DFT results

According to DFT-r2SCAN, a (100)-oriented surface of NiPb3P4 (space group I-42m) (5.9 Å slab) has a calculated band gap of 0.0 eV.
At the DFT (LDA) level, an atomically thin sheet of CdI2-type iron dibromide (4-layer slab) shows a calculated band gap of 0.0 eV.
According to DFT-PBE, the (11-20) surface of TiNbInC (space group P-6m2) (4.7 Å film) has a calculated band gap of 0.0 eV.
At the DFT-PBE level, a (110)-oriented surface of B19 MoIr (space group Pmma) (7.1 Å slab) shows a calculated band gap of 0.0 eV. In experiments on bulk MoIr (Pmma), the band gap is 0 eV (a metal, no gap).
At the DFT-PBEsol level, a (001)-oriented surface of scandium orthoaluminate perovskite (9.8 Å slab) shows a calculated band gap of 3.6 eV.
According to DFT (LDA), a (110)-oriented surface of cubic strontium difluoride (16.3 Å slab) has a calculated band gap of 5.6 eV.
According to HSE06@PBE, a (10-10)-oriented surface of InGaS3 (space group R32) (7.3 Å slab) has a calculated band gap of 2.4 eV. As measured, bulk InGaS3 (P61) has a band gap of 2.73 eV (imaging spectroscopic ellipsometry).
At the PBE0@PBE level, a (110)-oriented surface of zinc-blende gallium mononitride (space group F-43m) (8.0 Å slab) shows a calculated band gap of 3.3 eV. Experiment gives bulk GaN (zincblende, F-43m) a band gap of 3.3 eV (0 K, direct).
According to PBE+D3, Bi2Sb4Se6Te3 (space group C2/m) has a calculated band gap of 0.2 eV.
At the r2SCAN+SOC level, SnCuO2 (space group P4mm) shows a calculated band gap of 0.0 eV.
At the DFT-PBE level, c-boron monophosphide shows a calculated band gap of 1.2 eV. As measured, it has a band gap of 2.0 eV (300 K).
At the DFT-r2SCAN level, PtCdSb3 (space group I4mm) shows a calculated band gap of 0.0 eV.
According to HSE06@PBE, cubic aluminium antimonide has a calculated band gap of 1.8 eV. As measured, it has a band gap of 1.6 eV (sphalerite, 298 K).
At the HSE06@PBE level, a sheet of monoclinic InSe (space group C2/m) (3 layers) shows a calculated band gap of 1.9 eV. In experiments on InSe (layered, R3m), the band gap is 1.25 eV (few layers, 300 K, photocurrent spectroscopy).
According to DFT-PBEsol, WCu (space group P4/nmm) has a calculated band gap of 0.0 eV.
According to vdW-DF-C09, the (0001) surface of Ba3GaN3 (space group P63/m) (14.2 Å film) has a calculated band gap of 0.5 eV.
At the DFT-PBE level, an atomically thin sheet of PbBrI (space group R3m) (3-layer slab) shows a calculated band gap of 2.4 eV.
At the PBE0@PBE level, a (0001)-oriented surface of α-gallia (9.0 Å slab) shows a calculated band gap of 5.4 eV. When bulk Ga2O3 (α, corundum, R-3c) is measured, the band gap is 5.1 eV.
At the HSEsol level, a thin (11-20)-oriented layer of LaCuO2 (approx. thickness 8 Å, In instead of the outermost La) shows a calculated band gap of 2.7 eV.
According to DFT-PBE, a (001)-oriented surface of C49 titanium disilicide (5.3 Å slab) has a calculated band gap of 0.0 eV. Experimentally, bulk TiSi2 (C49, Cmcm) has a band gap of 0 eV (metallic, no gap).
According to DFT-HSE06, SnPtSSe3 (space group Pm) (remark: doubtful: the step to a band edge, which was taken from another method's bands, may not hold here) has a calculated band gap of 0.4 eV.
According to HSE06@PBE, SnPtS4 (space group C2/m) has a calculated band gap of 1.3 eV.
At the revPBE level, a (001) film of ScN (about 11 Å thick, with Al for the outermost Sc) shows a calculated band gap of 0.3 eV.
At the DFT (LDA) level, the (11-20) surface of AlB2-type ScB2 (space group P6/mmm) (7.8 Å film) shows a calculated band gap of 0.0 eV. Measurements on bulk ScB2 (P6/mmm) find a band gap of 0 eV (a metal, no gap).
At the DFT-HSE06 level, GeSi3 (space group C2/m) shows a calculated band gap of 1.1 eV.
At the DFT (LDA) level, In2AlP3 (space group I-4m2) shows a calculated band gap of 1.2 eV.
According to DFT (LDA), the (010) surface of SnGe (space group Imm2) (14.4 Å film, hydrogen-capped) has a calculated band gap of 0.0 eV.
At the DFT-HSE06 level, the (100) surface of BiCuSeO (space group P4/nmm) (3.9 Å film) shows a calculated band gap of 1.2 eV. Experimentally, bulk BiCuSeO (tetragonal ZrCuSiAs type, P4/nmm) has a band gap of 0.8 eV (powder, 300 K, UV-Vis diffuse reflectance).
According to DFT-r2SCAN, Ca2Ir2SO5 (space group Cm) has a calculated band gap of 0.0 eV.
At the rVV10 level, a (0001)-oriented surface of rh-indium sesquioxide (7.3 Å slab) shows a calculated band gap of 1.5 eV. Experiment gives bulk In2O3 (corundum type, R-3c) a band gap of 3.0 eV (approximate).
According to DFT-HSE06, a (010)-oriented surface of ScGaAlN3 (space group Imm2) (4.4 Å slab) has a calculated band gap of 2.9 eV.
At the PBE0@PBE level, a (100)-oriented surface of SnSiO4 (space group P-421m) (4.5 Å slab) shows a calculated band gap of 5.3 eV.